| crystal | space group | system | theory | remark | result | experiment |
|---|---|---|---|---|---|---|
| ordered Ge$_{2.5}$Si$_{1.5}$C | No. 160 | -1.5% isotropic strain within the (0001) plane | DFT-PBEsol | - | density of states N(E) averaged over approximately E$_{F}$ ± 0.2 eV 0.152 states/eV per atom; mean in-plane stress (negative in compression) -2.557 GPa | - |
| Sc3Co2Ge3 | Cmcm | +1% biaxial strain in the (001) plane | DFT-PBEsol | - | atomic volume 16.1 Å³ per atom | unstrained Sc3Co2Ge3 (Cmcm): volume 16.76 Å³/atom (diffraction) |
| bcc indium metal | - | - | DFT-r2SCAN | - | density of states N(E) averaged over approximately E$_{F}$ ± 0.2 eV 0.455 states/eV per atom; average electron speed at the Fermi level 15.50 10⁵ m/s | - |
| NiAs-type MnSe | P63/mmc | +2% biaxial strain in the (0001) plane | DFT (LDA) | - | magnetic moment per atom 0.00 Bohr magnetons per atom | - |
| Ti$_{2}$Ta$_{2}$Ru$_{5}$Ni | No. 99 | - | DFT-PBEsol | - | density 11.88 g/cm3; average nearest-neighbor distance 2.617 angstrom; lattice parameter a 3.105 angstrom; unit cell dimension c 14.82 angstrom; average distance from the Ru site to its first coordination shell 2.804 angstrom | - |
| rock-salt chromium(III) nitride | No. 225 | - | DFT-PBEsol | not the ground state; without LO-TO splitting | ω$_{max}$(Γ) 279 1/cm | CrN (Fm-3m): highest zone-centre phonon 403 cm⁻¹ (film, 300 K, far-infrared ellipsometry) |
| AuMn$_{2}$NiO$_{4}$ | No. 47 | - | MACE-MPA-0 (machine-learned potential) | without LO-TO splitting | ω$_{max}$(Γ) 532 1/cm | - |
| CrPSe$_{4}$ | - | ultrathin sheet | DFT-PBEsol | - | lattice parameter a 7.470 angstrom; unit cell dimension b 11.47 angstrom; average nearest-neighbor distance 2.266 angstrom; out-of-plane distance between the outermost atoms 3.808 angstrom; shortest Se nearest-neighbour distance 2.195 angstrom; distance from selenium to the furthest atom in its first coordination sphere 2.531 angstrom | - |
| BaCdAsF | No. 129 | +3% strain along the [001] axis, no transverse cell relaxation | MACE-MPA-0 (machine-learned potential) | - | E$_{strained}$ − E$_{unstrained}$ 3.432 meV per atom; uniaxial stress (tension positive) 1.499 GPa | - |
| InAlO$_{3}$ | No. 161 | in the ScAlO$_{3}$ lattice | DFT-PBEsol | - | electron band mass 0.30 m_e | - |
| lithium aluminium oxide (LiAlO$_{2}$) | No. 92 | - | HSE06@PBE | - | calculated E$_{g}$ (direct) 6.441 eV | - |
| Ba$_{2}$TiSnO$_{6}$ | No. 25 | at 12 GPa | PET-MAD-S 1.6+D3(BJ) (machine-learned potential) | - | atomic volume 12.5 Å³ per atom | - |
| L12 TaIr$_{3}$ | - | - | DFT-r2SCAN | - | elastic stiffness c44 266.8 GPa; Poisson's ratio (Hill) 0.233; longitudinal wave velocity of the polycrystalline aggregate 5.471 km s⁻¹; transverse acoustic velocity v$_{T}$ in polycrystalline form 3.230 km s⁻¹; Debye characteristic temperature from elastic data 433.3 K | - |
| BiSbSeTe$_{2}$ | - | ultrathin sheet | DFT-PBEsol | - | direction-averaged hole mass m$_{h}$ (harmonic mean) 0.294 m_e | - |
| C15 ZrV$_{2}$ | No. 227 | -1.2% isotropic strain within the (001) plane | DFT-r2SCAN | - | min. optical phonon freq. at Γ (imag. as negative) -55.76 1/cm | - |
| BaTaO$_{3}$ | No. 221 | - | MACE-MPA-0 (machine-learned potential) | - | bulk modulus B$_{0}$ 162 GPa | - |
| Ba2TiSnSe6 | P4/mmm | - | SevenNet-l3i5 (machine-learned potential) | without LO-TO splitting | ω$_{max}$(Γ) 233 1/cm | - |
| YGaP$_{2}$ | No. 115 | - | DFT-PBE | - | density 3.527 g/cm3; average nearest-neighbor distance 2.509 angstrom; lattice parameter a 4.106 angstrom; unit cell dimension c 6.160 angstrom; ⟨d$_{NN}$⟩ (Y site, 4-fold coordination) 2.699 angstrom | - |
| SiO2 | P6222 | - | DFT-HSE06 | - | calculated VBM–CBM gap 7.34 eV | SiO2 (hexagonal, P3121): band gap 8.9 eV (direct) |
| InGaAl4N6 | Cm | - | DFT-PBE | doubtful | direction-averaged hole mass m$_{h}$ (harmonic mean) 1.312 m_e | - |
| TiVGa5 | Pmc21 | - | DFT-PBEsol | - | density of states N(E) averaged over approximately E$_{F}$ ± 0.4 eV 0.483 states/eV per atom | - |
| MgVF$_{5}$ | No. 15 | - | DFT-r2SCAN | - | maximum site-projected spin moment 1.870 μB | - |
| MnCoNi2 | Pmmm | +0.5% uniaxial strain along [100] | MEAM (force field) | - | atomic volume 11.3 Å³ per atom | - |
| CrMnPBi | P3m1 | - | DFT-PBEsol | - | formation energy from the elements 0.03 eV/atom | - |